Simulation summary

* HgCdSSe (space group No. 156), (112̄0) face, 8.4 Å thick film: HSE06 calculated E_g^dir 2.176 eV
* ordered Mg₀.₂Zn₀.₈S (space group No. 82): PBE0@PBE calculated E_g^dir 4.334 eV
* CdPb₄Te₅ (space group No. 87), (110) face, 21.2 Å thick film: PBEsol calculated E_g^dir 0.721 eV
* GaBNP (space group No. 160), (112̄0) face, 8.0 Å thick film: PBE calculated E_g^dir 0.852 eV
* NbTaSc₂O₈ (space group No. 65), (010) face, 6.9 Å thick film: r²SCAN+D3(BJ)-ATM calculated E_g^dir 3.726 eV
* AgAsO2 (space group C2), (001) surface, 18.9 Å film: PBE0@PBE calculated E_g^dir 4.544 eV
* KO3Cl, (010) film, about 11 Å thick: LDA calculated E_g^dir 4.721 eV
* alpha-quartz SiO₂ (space group No. 152), (0001) face, 5.5 Å thick film: HSEsol calculated E_g^dir 5.224 eV; vs experimental value: bulk SiO2 (P42/mnm): optical gap = 8.75 eV (single crystal, 290 K, optical absorption threshold)
* AlBAs₂ (space group No. 160), (112̄0) face, 16.4 Å thick film: HSE06 calculated E_g^dir 1.350 eV
* Ga₃P₂As (space group No. 119), (100) face, 3.9 Å thick film: HSE06@PBE calculated E_g^dir 2.491 eV
* SnS₂ (space group No. 227): HSE06@PBE calculated E_g^dir 2.093 eV; vs experimental value: SnS2 (CdI2 type, P-3m1): smallest direct gap = 2.88 eV (single crystal, forbidden direct transitions, optical absorption)
* Pb4SSe2Te (space group C2/m): PBEsol calculated E_g^dir 0.301 eV
* Sn2SeS3 (space group P-3m1): LDA calculated E_g^dir 1.097 eV
* Hf₂N₂Se (space group No. 164): vdW-DF calculated E_g^dir 1.919 eV
* BiCsF₆ (space group No. 148), (112̄0) face, 8.2 Å thick film: HSE06@PBE calculated E_g^dir 5.188 eV
* Sb₄SeSTe₄ (space group No. 6), two-dimensional structure, 1 layer thick: r²SCAN+rVV10 calculated E_g^dir 1.101 eV
* GeI₂ (space group No. 166), two-dimensional structure, number of layers: 3: PBE0@PBE calculated E_g^dir 3.450 eV; vs experimental value: bulk GeI2 (P-3m1): band gap = 2.59 eV (optical measurement)
* ordered Mg₀.₅Zn₀.₅O (space group No. 166), (112̄0) face, 9.1 Å thick film: HSE06 calculated E_g^dir 2.574 eV; vs experimental value: Mg0.5Zn0.5O (alloy, P63mc): band gap = 4.5 eV (film)
* ordered Si₀.₅Ge₀.₅ (space group No. 156): HSE06 calculated E_g^dir 1.536 eV
* NaSnP (space group P63mc), (11-20) surface, 5.9 Å film: PBE calculated E_g^dir 1.127 eV
* Bi3SbSe2Te4 (space group Cm): PBEsol (remark: doubtful: the gap is so narrow that the bands may be crossed or inverted) calculated E_g^dir 0.114 eV
* rock-salt CsF (space group No. 225), (110) face, 8.5 Å thick film: PBEsol calculated E_g^dir 4.432 eV
* ordered GeS₀.₅Se₀.₅ (space group No. 26): HSE06@PBE calculated E_g^dir 1.740 eV; vs experimental value: GeS0.5Se0.5 (alloy, Pnma): smallest direct gap = 1.38 eV (polarised absorption and photoreflectance)
* delta-GaSe (space group No. 186), two-dimensional structure, number of layers: 4: vdW-DF2 calculated E_g^dir 1.055 eV; vs experimental value: GaSe (P63mc): band gap = 3.0 eV (film, 2 layers, 77 K, scanning tunnelling spectroscopy)
* Sn₃Ge₂Si (space group No. 156), (112̄0) face, hydrogen-terminated film, 8.6 Å thick: PBE calculated E_g^dir 0.793 eV
* Mg₂H₂O₃ (space group No. 164), two-dimensional structure, number of layers: 2: PBE0@PBE calculated E_g^dir 4.999 eV
* In2TeSe (space group R3m), sheet, 1 layer: r²SCAN+rVV10 calculated E_g^dir 1.527 eV
* rhombohedral Bi₂Se₃: HSE06 calculated E_g^dir 0.588 eV; vs experimental value: band gap = 0.3 eV (rhombohedral, single crystal)
* ordered ZnS₀.₅Se₀.₅ (space group No. 156): HSE06@PBE calculated E_g^dir 2.416 eV
* YAlO3 (space group R-3c), (11-20) surface, 5.3 Å film: PBE calculated E_g^dir 3.936 eV
* orthorhombic TlI, two-dimensional structure, number of layers: 2: r2SCAN calculated E_g^dir 2.773 eV; vs experimental value: bulk TlI (Cmcm): band gap = 2.79 eV
* ZnK₄As₂ (space group No. 166), (112̄0) face, 5.7 Å thick film: PBE0@PBE calculated E_g^dir 1.734 eV